Computed values

| Formula | Symmetry | Method | Cell volume per atom [Å3/atom] | measured |
|---|---|---|---|---|
| PdSi15C16 | I-42m | r2SCAN meta-GGA | 10.5 | - |
| Fe3CoGa | Cm | r2SCAN meta-GGA | 12.0 | - |
| Zn₉Ag₂Y₃ | #71 | r2SCAN+rVV10 | 17.7 | - |
| BiGd₂I₂ | #164 | r2SCAN+rVV10 | 36.0 | - |
| CsCuS4 | P212121 | r2SCAN meta-GGA | 26.8 | volume = 25.62 Å³/atom (diffraction) |
| Pr₇LaCs₂₄Sb₁₆O₄₈ | #164 | r2SCAN meta-GGA | 23.4 | - |
| Ti₁₅CrN₁₆ | #229 | r2SCAN meta-GGA | 9.4 | - |
| ZnIn2SnO6 | Ibca | HSE06 hybrid DFT | 12.3 | - |